According to GGA-PBEsol, InSc3O6 [R3] (-2% biaxial strain in the (0001) plane) has a volume per atom of 11.7 Å³ per atom.
According to GGA-PBEsol, aluminum phosphide [P6_3/mmc] has a N(E) within ~0.2 eV of EF of 0.167 states/eV per atom, a mean Fermi velocity ⟨vF⟩ of 4.051 10⁵ m/s and an energy difference ΔE with respect to the zincblende phase of 256.6 meV per atom.
According to GGA-PBEsol, a two-dimensional crystal of magnesium thioaluminate has a calculated bandgap energy of 2.00 eV.
At the SCAN level, Sn2CSi5 [P-42m] shows a volume per atom of 20.1 Å³ per atom.
According to r2SCAN+rVV10, SnBi2Te4 [R-3m] (remark: doubtful: it includes the strain energy of another functional's geometry) has a formation enthalpy of -0.27 eV per atom. Experiment gives it a formation enthalpy of -170.5 kJ/mol (298 K, EMF).
At the r2SCAN+rVV10 level, CdMnS2 [P3m1] (remark: not the ground state) shows a largest atomic spin magnetic moment of 4.438 Bohr magnetons.
At the GGA-PBE level, a sheet of W2MoS6 (+2.4% uniaxial strain in its plane, at right angles to a shortest lattice vector, other dimensions held) shows a VBM depth below vacuum of 5.56 eV.
At the SevenNet-l3i5 (machine-learned potential) level, Li2NbPO6 [R3] shows a VRH shear modulus G of 37.99 GPa, an E_VRH of 99.04 GPa, a c11 of 229.8 GPa, a c12 of 110.2 GPa, a c13 of 13.36 GPa and a c33 of 112.5 GPa.
According to PBE+D3, SnGe [R3m] (-1.6% biaxial strain in the (0001) plane) has a N(E) within ~0.2 eV of EF of 0.110 states/eV per atom, an energy difference ΔE with respect to the unstrained lattice of 4.307 meV per atom and an avg. in-plane stress (+ = tension) of -1.481 GPa.
At the GGA-PBEsol level, GdPd3B [Pm-3m] shows a volume per atom of 15.6 Å³ per atom. In experiments on it, the volume is 14.25 Å³/atom (diffraction).
At the GGA-PBE level, Pb2ZrTiO6 [Pmm2] (-0.75% biaxial strain in the (100) plane) shows a volume per atom of 13.8 Å³ per atom.
At the GGA-PBE level, MgCoO2 [Pmc2_1] (remark: not the ground state; doubtful: it includes the strain energy of another functional's geometry) shows a formation enthalpy of -1.53 eV per atom.
According to MACE-MPA-0 (machine-learned potential), LaScB2S6 [R-3] has a formation enthalpy of -1.15 eV per atom.
According to GW (G0W0 from PBE), ZrSnO4 [Cmmm] has a calculated bandgap energy of 3.44 eV.
According to LDA, hexagonal gallium nitride (+1.5% shear strain between [1-100] and [0001]) has a calculated bandgap energy of 2.06 eV. As measured, unstrained GaN (2H, P63mc) has a band gap of 3.4 eV.
According to GGA-PBEsol, Zn3InGaO6 [R3m] (+1.2% uniaxial strain along [1-100]) has a c-axis lattice parameter of 41.25 angstrom, a ρ of 6.103 g/cm³, an avg. NN distance rNN of 1.971 angstrom, a shortest Zn–neighbor distance in the first coordination shell of 1.949 angstrom, a longest Zn bond length in the first coordination shell of 1.998 angstrom and a mean lateral strain ε_lat of -0.420 %.
According to GGA-PBEsol, CaCr4O8 [R-3m] (on the lattice of CaV4O8) has an avg. NN distance rNN of 1.955 angstrom and a Cr-site bond length averaged over the 6 nearest neighbours of 1.927 angstrom.
At the GGA-PBEsol level, Ru3Cu [Pmm2] shows a K0 of 295 GPa.
According to r2SCAN+rVV10, MgHfSi [P63/mmc] has a N(E) within ~0.2 eV of EF of 0.592 states/eV per atom.
At the rev-vdW-DF2 level, PbZrCSe [R3m] shows a mean Fermi velocity ⟨vF⟩ of 2.530 10⁵ m/s.
At the GGA-PBE level, NbW2 [Fmmm] shows a N(E) within ~0.2 eV of EF of 0.457 states/eV per atom and a mean Fermi velocity ⟨vF⟩ of 7.869 10⁵ m/s.
At the LDA level, TiTaWN3 [Pm] shows a N(E) within ~0.4 eV of EF of 0.216 states/eV per atom.
At the GGA-PBE level, MnPtNi2 [P2/m] shows a formation enthalpy of -0.15 eV per atom.
At the GW (G0W0 from LDA) level, wurtzite magnesium telluride [P6_3mc] (at 1.5 GPa) shows a calculated bandgap energy of 3.61 eV. In experiments on MgTe (β, wurtzite, P63mc) at ambient pressure, the band gap is 3.49 eV (direct).
At the rigid-ion Morse (force field) level, rutile tin dioxide [P4_2/mnm] (+2% biaxial strain in the (001) plane, other dimensions held) (remark: without LO-TO splitting) shows a highest Γ-point phonon frequency of 801 cm-1. Measurements on unstrained SnO2 (rutile, P42/mnm) find a highest zone-centre phonon of 776 cm⁻¹ (B2g Raman).
At the GGA-PBE level, InY2AlN4 [P-4m2] (-1% uniaxial strain along [100]) shows an energy difference ΔE with respect to the unstrained lattice of 0.458 meV per atom and a tension-positive uniaxial stress of -0.961 GPa.
According to GGA-PBEsol, CSi7 [R3] (-1% uniaxial strain along [11-20]) has a volume per atom of 15.5 Å³ per atom.
At the GGA-PBEsol level, SnSi7Ge8 [Pm] (+2% biaxial strain in the (100) plane, other dimensions held) shows an avg. NN distance rNN of 2.433 angstrom, a shortest Si–neighbor distance in the first coordination shell of 2.375 angstrom and a longest Si bond length in the first coordination shell of 2.487 angstrom.
At the GGA-PBEsol level, L12 ScIn3 shows a N(E) within ~0.2 eV of EF of 0.491 states/eV per atom, a VRH shear modulus G of 27.09 GPa, an E_VRH of 71.42 GPa, a c11 of 103.0 GPa, a c12 of 46.76 GPa and a c44 of 26.41 GPa.
According to GGA-PBEsol, niobium phosphide [I4_1md] has a minimum optical phonon frequency ω_min at the Γ point (imaginary modes negative) of 180.2 cm-1.
At the GGA-PBEsol level, WMoIrO9 [P4mm] shows a N(E) within ~0.4 eV of EF of 0.320 states/eV per atom.
According to PET-OMAD-S (machine-learned potential), TiMo2 [Fmmm] has a volume per atom of 15.4 Å³ per atom.